NaInPCl (P-6m2, hexagonal); DFT (PBE); average DOS within approximately ±0.2 eV of the Fermi level 1.232 states/eV per atom; average Fermi velocity 1.921 10⁵ m/s
CuSbS2 (copper antimony disulfide) (Pnma, orthorhombic); MACE-MPA-0 (machine-learned potential) (remark: doubtful: it includes the strain energy of another functional's geometry); ΔEf -0.24 eV/atom [expt.: formation enthalpy -127 kJ/mol (at 298 K, by electromotive force measurements)]
CuInPI (I212121, orthorhombic); PET-OMat-S (machine-learned potential); G_Hill 16.77 GPa; aggregate Young's modulus Y (VRH) 43.72 GPa
TiNbAl6 (Cmmm, orthorhombic), uniaxial [100] strain of -1.5%, laterally clamped; PET-OMat-S (machine-learned potential); minimum optical phonon frequency ω_min at the Γ point (imaginary modes negative) 151.2 cm^-1
PbGe7 (P3m1, trigonal); GFN1-xTB (tight binding); atomic volume 26.2 Å³ per atom
CoNi2Ge6 (I4/mmm, tetragonal), constrained to the CoNi2Si6 lattice; MS2; average DOS within approximately ±0.2 eV of the Fermi level 0.188 states/eV per atom
Ge3C (P21/m, monoclinic); vdW-DF-cx; theoretical energy band gap 0.00 eV
W3GeSi5 (Cm, monoclinic), biaxially strained by -3% in the (010) plane; DFT (PBEsol); a 11.69 Å; unit-cell edge length b 4.606 Å; length of lattice vector c 4.413 Å; mass density 10.88 g/cm3; ⟨dNN⟩ 2.528 Å; minimum first-shell coordination distance d_min of Ge 2.556 Å